Computed values

ZrTiVN3 in P3m1 (+0.8% uniaxial strain along [1-100]) was studied in DFT (PBEsol), where its N(E) within ~0.2 eV of EF equals 0.499 states/eV per atom, its energy relative to the unstrained structure equals 0.741 meV/atom and its σ_uniaxial (tensile > 0) equals 3.014 GPa. Within DFT (PBE), cubic PbTiO3 in Pm-3m (started as Pm-3m) is found to have a volume per atom of 12.5 Å³ per atom. When PbTiO3 (P4mm) is measured, the volume is 12.68 Å³/atom (298 K, diffraction).